Computed values

formula & space group & case & functional & result & measured \\
\hline
monoclinic MnSn₂Br₆ & C2/m & - & r2SCAN+rVV10 & formation energy -0.96 eV/atom & - \\
monoclinic NaCrF₄ & P2₁/c & - & r2SCAN+U & volume 12.4 Å³/atom & volume = 12.66 Å³/atom (diffraction) \\
trigonal ordered Cd₀.₂Zn₀.₈Te & P3m1 & Na-on-Zn substitution & the study of a defect (r2SCAN+rVV10, against HSE06's band edges, with one trapped carrier's self-interaction removed) & defect's formation energy in mid-gap, under the growth that favours it 0.28 eV & - \\
tetragonal Zr₂Ni₂GaSb & I-42d & temperature: 300, doping: 20 & r2SCAN meta-GGA & theoretical band gap with spin-orbit coupling, negative for an overlap 0.72 eV & - \\
triclinic Ag₁₂Al₁₂TeSe₁₂S₁₁ & P1 & - & r2SCANh & volume 23.1 Å³/atom & - \\
BaBi2O4 & C2/m & - & r2SCAN meta-GGA & density 6.82 g/cm³; energy above competing phases -29 meV/atom; cohesive energy 4.40 eV/atom & - \\
orthorhombic MnFe₃In₂ & Cmmm & - & r2SCAN meta-GGA & shear modulus 43 GPa; Young's modulus 114 GPa & - \\
tetragonal ScCu₆Si₂(1 1 1) surface & P4/mmm & - & r2SCAN meta-GGA & surface energy 1.55 J/m2 & - \\